Computed values

r2SCAN50 run on Hg5Zn2Se2Te5 (Cm) finished: calculated largest Eg near the Fermi energy = 2.012 eV, calculated E_gap (HOMO-LUMO) = 2.012 eV
HSE06 run on clinopyroxene magnesium metagermanate, B_Ge, dopant: B, 12.5% finished: calculated largest Eg near the Fermi energy = 2.460 eV, calculated E_gap (HOMO-LUMO) = 2.460 eV, total spin moment per cell = 1 Bohr magnetons, maximum local spin moment = 0.685 Bohr magnetons; vs experiment: undoped MgGeO3 (Pbca): optical gap 5.68 eV (polycrystal, 295 K, diffuse reflectance)
r²SCAN run on Sn6SiO8 (I-4m2), Ga substituting for Sn, 1 in 12 finished: calculated largest Eg near the Fermi energy = 0.636 eV, calculated E_gap (HOMO-LUMO) = 0.636 eV
HSE06 run on silver thioaluminate (P3m1), Ca_Ag, dopant: Ca, 25% finished: calculated largest Eg near the Fermi energy = 2.517 eV, calculated E_gap (HOMO-LUMO) = 0.000 eV; vs experiment: undoped AgAlS2 (I-42d): band gap 3.13 eV (single crystal, room-temperature gap)
DD-r2SCANH run on ordered Hf0.8Zr0.2S2 (P-3m1) finished: calculated largest Eg near the Fermi energy = 1.948 eV, calculated E_gap (HOMO-LUMO) = 1.948 eV
DD-PBE0 run on Ga6Al2P3As5 (Pm) finished: calculated largest Eg near the Fermi energy = 1.682 eV, calculated E_gap (HOMO-LUMO) = 1.682 eV
r2SCAN+rVV10 run on LiLa2FeO6 (R-3), Rh_Fe, 1-in-4 replacement (remark: not the ground state) finished: calculated largest Eg near the Fermi energy = 0.352 eV, calculated E_gap (HOMO-LUMO) = 0.156 eV
r²SCAN run on Ba2BiNbO6 (I4/m), neutral O vacancy (4-fold site), 40-atom cell finished: calculated largest Eg near the Fermi energy = 1.344 eV, calculated E_gap (HOMO-LUMO) = 1.344 eV; vs experiment: Ba2BiNbO6 (double perovskite, R-3): band gap 2.8 eV (film, 300 K, UV-vis-NIR absorption)
HSE06 run on silver aluminium oxide (Pna21), In_Al, 1-in-8 replacement finished: calculated largest Eg near the Fermi energy = 2.134 eV, calculated E_gap (HOMO-LUMO) = 2.134 eV; vs experiment: AgAlO2 (Pna21): optical gap 2.8 eV (give or take 0.1, at an unstated temperature, by diffuse reflectance, on a powder)
HSE06 run on In2Ga4P5As (P3m1), Pb_Ga (site 2 of 4), dopant: Pb, 25% (remark: doubtful: the moment doesn't fit the electron count, so bands are partly filled on this k-mesh) finished: calculated largest Eg near the Fermi energy = 0.320 eV, calculated E_gap (HOMO-LUMO) = 0.000 eV, total spin moment per cell = 0.778 Bohr magnetons, maximum local spin moment = 0.146 Bohr magnetons
r²SCAN run on Ca2CdAsSb (Cmc21), Al_Cd, 1-in-6 replacement finished: calculated largest Eg near the Fermi energy = 0.935 eV, calculated E_gap (HOMO-LUMO) = 0.000 eV
HSE06 run on Hg2Zn4S3Se3 (P1), V_Zn (q = 0) (site 1 of 4), 24 atoms per supercell (remark: doubtful: the moment doesn't fit the electron count, so bands are partly filled on this k-mesh) finished: calculated largest Eg near the Fermi energy = 1.314 eV, calculated E_gap (HOMO-LUMO) = 0.000 eV, total spin moment per cell = 1 Bohr magnetons, maximum local spin moment = 0.306 Bohr magnetons
HSE06 run on Cs2PdH2 (Pnnm), Pt_Pd, 1-in-6 replacement finished: calculated largest Eg near the Fermi energy = 2.564 eV, calculated E_gap (HOMO-LUMO) = 2.564 eV
r2SCANh run on CuGa3As2Te2 (P-4m2), Bi_As, 1-in-8 replacement finished: calculated largest Eg near the Fermi energy = 0.696 eV, calculated E_gap (HOMO-LUMO) = 0.696 eV
TASK run on In2GaAlP4 (Pm) finished: calculated largest Eg near the Fermi energy = 2.307 eV, calculated E_gap (HOMO-LUMO) = 2.307 eV; vs experiment: Al0.25Ga0.25In0.5P (alloy, F-43m): band gap 2.25 eV (disordered alloy, at direct-indirect crossover composition)
HSE06 run on Ga4PAs3 (Cm), neutral As-on-P antisite (site 1 of 2), 32-atom cell finished: calculated largest Eg near the Fermi energy = 1.677 eV, calculated E_gap (HOMO-LUMO) = 1.677 eV; vs experiment: Ga4PAs3 (alloy, F-43m): band gap 1.72 eV (film, photoluminescence)
SCAN0 run on zirconium disulphide (C2/m) finished: calculated largest Eg near the Fermi energy = 2.714 eV, calculated E_gap (HOMO-LUMO) = 2.714 eV; vs experiment: ZrS2 (1T, P-3m1): band gap 1.7 eV
PBEsol run on BiTaO4 (P-1), Zn substituting for Ta (site 1 of 2), 1 in 4 finished: calculated largest Eg near the Fermi energy = 1.970 eV, calculated E_gap (HOMO-LUMO) = 0.066 eV; vs experiment: undoped BiTaO4 (P-1): band gap 2.77 eV (powder, UV-visible diffuse reflectance)
DD-RSH-CAM run on SnSSe (P63mc), Ga_Sn, 1-in-8 replacement (remark: doubtful) finished: calculated largest Eg near the Fermi energy = 0.754 eV, total spin moment per cell = 1 Bohr magnetons, maximum local spin moment = 0.228 Bohr magnetons; vs experiment: SnSSe (alloy, P-3m1): band gap 1.59 eV (nanostructure, diffuse reflectance)
HSE06 run on Cs2PtSSe (Imm2), Rb_Cs, dopant: Rb, 12.5% finished: calculated largest Eg near the Fermi energy = 2.200 eV, calculated E_gap (HOMO-LUMO) = 2.200 eV
mTASK run on TiOsRuSi (F-43m), Ga_Si, 1-in-8 replacement finished: calculated largest Eg near the Fermi energy = 0.387 eV, calculated E_gap (HOMO-LUMO) = 0.000 eV
HSE06 run on Ge5Si7 (P-4m2) finished: calculated largest Eg near the Fermi energy = 0.987 eV, calculated E_gap (HOMO-LUMO) = 0.987 eV
HSE06 run on SiAs, neutral Si vacancy (site 2 of 3) in a sheet, 36-atom cell finished: calculated largest Eg near the Fermi energy = 0.958 eV, calculated E_gap (HOMO-LUMO) = 0.885 eV
DD-RSH-CAM+SOC run on AsOF (P21), Se_O, dopant: Se, 25% finished: calculated largest Eg near the Fermi energy = 5.445 eV, calculated E_gap (HOMO-LUMO) = 5.445 eV
DD-RSH-CAM run on Na2Ga2SSe3 (C2), V_Ga (q = 0), 48 atoms per supercell finished: calculated largest Eg near the Fermi energy = 1.878 eV, total spin moment per cell = 1 Bohr magnetons, maximum local spin moment = 0.354 Bohr magnetons
PBE0 run on BaGeOsO6 (P312), Ge_i (q = 0), 27 atoms per supercell finished: calculated largest Eg near the Fermi energy = 1.895 eV
PBE0 run on scheelite-type BaMoO4 (I41/a), Na substituting for Ba, 1 in 4 (remark: doubtful: the run may have ended in a false, metastable or unconverged electronic or spin state) finished: calculated largest Eg near the Fermi energy = 5.058 eV, calculated E_gap (HOMO-LUMO) = 0.000 eV, maximum local spin moment = 0.172 Bohr magnetons; vs experiment: undoped BaMoO4 (scheelite, I41/a): optical gap 4.5 eV (powder, ball-milled 5 h at 500 rpm, crystallite size 24 nm, UV-Vis absorption)
HSE06 run on Cd4Zn2STe5 (Cm) finished: calculated largest Eg near the Fermi energy = 1.472 eV, calculated E_gap (HOMO-LUMO) = 1.472 eV
HSE06 run on calcium wolframate (P2/c), Ar_i (q = 0), 24 atoms per supercell finished: calculated largest Eg near the Fermi energy = 4.534 eV, calculated E_gap (HOMO-LUMO) = 4.534 eV
r²SCAN run on Y2ScInN4 (C2/m), Mg_In, 1-in-4 replacement finished: calculated largest Eg near the Fermi energy = 1.313 eV, calculated E_gap (HOMO-LUMO) = 0.000 eV
HSEsol run on gadolinium titanate (Fd-3m) finished: calculated largest Eg near the Fermi energy = 4.499 eV, calculated E_gap (HOMO-LUMO) = 4.499 eV, maximum local spin moment = 6.901 Bohr magnetons; vs experiment: band gap 3.5 eV (cubic pyrochlore), ordered moment 6.7 μB (for Gd, give or take 0.1, the largest, on the ordered three quarters of sites, at 0.03 K, by neutron diffraction, on a powder)
r²SCAN run on Sr2ZnS3 (Pnma) finished: calculated largest Eg near the Fermi energy = 2.797 eV, calculated E_gap (HOMO-LUMO) = 2.797 eV